Computed values

Nb$_{2}$Ag (I4/mmm, #139) was studied in hybrid DFT (HSE06), where its heat of formation equals 0.14 eV atom⁻¹. Within DFT (LDA), Sc$_{2}$GeS (P6$_{3}$/mmc, #194) is found to have a heat of formation of -1.49 eV atom⁻¹. Within hybrid DFT (HSE06), lanthanum trialuminide (LaAl$_{3}$) (Pm$\bar{3}$m, #221) (remark: doubtful: it includes the strain energy of another functional's geometry) is found to have a heat of formation of -0.36 eV atom⁻¹. As measured, LaAl3 (P63/mmc) has a formation enthalpy of -176 kJ/mol (powder, direct calorimetry). Ba$_{2}$Sc$_{2}$O$_{5}$ (C2/m, #12) was studied in DFT (r2SCAN), where its heat of formation equals -3.38 eV atom⁻¹. zinc-blende CdSe (F-43m) was studied in PET-OMat-S (machine-learned potential), where its heat of formation equals -0.63 eV atom⁻¹. As measured, CdSe (α (hexagonal), P63mc) has a formation enthalpy of -136 kJ/mol (298 K). Within MS0, CaZnOTe (P6$_{3}$mc, #186) is found to have a heat of formation of -1.68 eV atom⁻¹. Ti4Mo3Cu (Pmmm) was studied in DFT (r2SCAN), where its heat of formation equals -0.08 eV atom⁻¹. Ba$_{4}$BiTe$_{2}$Br (I4/mmm, #139) was studied in SCAN+rVV10, where its heat of formation equals -1.88 eV atom⁻¹. ordered In$_{0.6}$Al$_{0.4}$As (I$\bar{4}$m2, #119) was studied in PBEsol+D3 (remark: doubtful: it includes the strain energy of another functional's geometry), where its heat of formation equals -0.28 eV atom⁻¹. ordered NiGa$_{0.5}$Al$_{0.5}$ (Fm$\bar{3}$m, #225) was studied in DFT (LDA), where its heat of formation equals -0.56 eV atom⁻¹. HfTiGe2 (R-3m) was studied in hybrid DFT (HSE06), where its heat of formation equals -0.60 eV atom⁻¹. Ti2N (Cmcm) was studied in DFT (PBEsol), where its heat of formation equals -1.42 eV atom⁻¹. In experiments on Ti2N (P42/mnm), the formation enthalpy is -397.4 kJ/mol (handbook value quoted as experimental).